DFT results

HSE06 hybrid DFT predicts that hexagonal CsTi₃Bi₅ (P6/mmm) has a formation energy per atom of -0.37 eV per atom.
PBE+D3 predicts that CeSn3 (Pm-3m) has a C33 of 103 GPa, a C44 of 47.0 GPa and a C66 of 47.0 GPa.
HSE06+D3 gives Ru2MnGe (Fm-3m) a unit cell dimension a of 5.908 angstrom. Experimentally, it has a = 5.985 Å (powder).
MACE-MPA-0 (a learned potential that was trained on PBE), at its own relaxed structure and not DFT's gives orthorhombic Fe₃Al₂Si₄ (Cmcm) a formation energy per atom of -0.42 eV per atom.
r2SCANh gives spinel-type K₂Hg(CN)₄ a unit cell dimension a of 12.817 angstrom. In the lab, it shows a = 12.79 Å (H1_1 (spinel type), diffraction).
vdW-DF-cx predicts that Rh2Si (Pnma) has a formation energy per atom of -0.73 eV per atom.
HSEsol gives ilmenite-type NaBiO₃ a theoretical band gap of 2.87 eV. As measured, NaBiO3 (R-3) has a band gap of 2.62 eV.
optB86b-vdW predicts that orthorhombic GdNi (Cmcm) has a unit cell dimension a of 3.710 angstrom, a unit-cell edge length b of 10.249 angstrom and a c-axis lattice parameter of 4.200 angstrom. Experiment gives it a = 3.764, b = 10.329, c = 4.242 Å (diffraction, on the paper's own axes).
HSE06+D3 predicts that monoclinic BaGa₂Ge₂O₈ (P2₁/c) has an ion-clamped dielectric constant of 2.77.
PBE+D3 predicts that half-Heusler TiCoSb (F-43m) has a bulk modulus B0 of 156 GPa.
r2SCAN0 gives triclinic Hg₇InS₆Cl₅ (P-1) a formation energy per atom of -0.66 eV per atom.
optB88-vdW predicts that hexagonal Mn₃Sn (P6₃/mmc) has an average volume per atom of 14.2 Å3/atom. In experiments on it, the volume is 15.77 Å³/atom (diffraction).
DFT-LDA predicts that coulsonite (FeV₂O₄) has a unit cell dimension a of 8.132 angstrom. When it is measured, a = 8.454 Å (cubic spinel, 298 K).
DFT (PBE) gives chalcopyrite CuAlS₂ (I-42d) a bulk modulus B0 of 80 GPa. Measurements on it find a bulk modulus of 94 GPa (chalcopyrite).
revTPSS gives alpha-Ti (P6₃/mmc) an average volume per atom of 17.0 Å3/atom. Experiment gives it a volume of 17.64 Å³/atom (diffraction).
r2SCAN meta-GGA predicts that skutterudite CoAs₃ (Im-3) has a cohesion energy of 3.62 eV per atom.
LAK gives CuSiO3·H2O (R-3) a formation energy per atom of -1.76 eV per atom. When it is measured, the formation enthalpy is -324.8 kcal/mol for CuSiO3(H2O), or -1.761 eV/atom (dioptase).
optB86b-vdW gives L12 PdAu₃ an average volume per atom of 16.8 Å3/atom.
PBE0, Reuss's bound, as under hydrostatic pressure predicts that rhombohedral GdFe₃(BO₃)₄ (R32) has a bulk modulus B0 of 174 GPa.
rVV10 gives hexagonal Ta₄AlC₃ (P6₃/mmc) (remark: the same as without the splitting, since it is a metal in rVV10) a highest Γ-point phonon frequency including LO-TO splitting of 688 1/cm.
r2SCANh gives hardystonite (Ca₂ZnSi₂O₇) a unit cell dimension a of 7.797 angstrom and a c-axis lattice parameter of 4.985 angstrom. Experiment gives it a = 7.87, c = 5.01 Å (melilite type, tetragonal).
revPBE+D3 predicts that triclinic NaYbP₂S₆ (P-1) has a m_spin(Yb) of 0.54 μB.
r2SCANh gives monoclinic SrMgF₄ (P2₁) a unit cell dimension a of 7.448 angstrom, a unit-cell edge length b of 16.846 angstrom, a c-axis lattice parameter of 7.787 angstrom and an interaxial angle β of 105.02 °.
rVV10 predicts that fayalite (Fe₂SiO₄) has a formation energy per atom of -1.78 eV per atom. When Fe2SiO4 (Pnma) is measured, the formation enthalpy is -1480 kJ/mol, or -2.191 eV/atom (orthorhombic).